Compound, Space group, System, Method, Remark, Result, experimental value
TiNb2Mo, Fm-3m, -, r2SCAN, -, density of states within about 0.2 eV of the Fermi level 1.454 states/eV per atom; mean Fermi velocity 4.526 10⁵ m/s, -
TaNi6Ga, P4/mmm, -, r2SCAN, -, lattice constant a 3.599 Å; lattice constant c 7.108 Å, -
LiYCu2P2, P-3m1, "(10-10) surface, 10.2 Å film", BEEF-vdW, doubtful: it includes the strain energy of another functional's geometry, surface energy 1.44 J/m², -
Bi2OSF2(110) surface, Pmc2_1, 3.4-Å-thick slab, HSE06, doubtful: it includes the strain energy of another functional's geometry, surface energy 0.24 J/m², -
Co2AlSi, P2_1, -, PET-OMat-S (machine-learned potential), -, energy of mixing from CoSi and CoAl in the P213 structure -40.66 meV/atom, -
In2Sb2S3Te3, Pm, -, r2SCAN+D3(BJ), -, lattice constant a 7.031 Å; lattice constant b 4.040 Å; lattice constant c 9.955 Å; density 5.750 g/cm³; mean distance to the nearest neighbour 2.713 Å; β of the conventional cell 103.5 °, -
Mn2FeAs, F-43m, "(110) surface, 4.0 Å film", PBEsol+SOC, -, theoretical band gap 0.00 eV, -
Y7RuO12, P-1, well-separated dopants, WC, -, net spin moment of the cell 2 μB; largest spin moment on one atom 0.734 μB, -
Al6AsP5, R3, -, TASK, -, mean electron effective mass 0.32 electron masses, -
cubic inverse perovskite Ca3SiO, -, "As-for-Si substitution (As_Si), 1 in every 7 substituted", HSE06, -, theoretical widest gap near the Fermi level 0.535 eV; theoretical gap between filled and empty levels 0.000 eV, "undoped Ca3SiO (Pnma): band gap 0.87 eV (powder, diffuse reflectance)"
Pt2Se3Te, P1, "neutral Pt-site vacancy (V_Pt) (next to 4 Se and 2 Te), cell size N_atoms = 36", rev-vdW-DF2, -, density of states within about 0.4 eV of the Fermi level 0.291 states/eV per atom, -
Sr3Ca2Al5Sn, P-6m2, "Cd-for-Ca substitution (Cd_Ca), Cd doping level: 25%", HSE06, -, density of states within about 0.4 eV of the Fermi level 0.343 states/eV per atom, -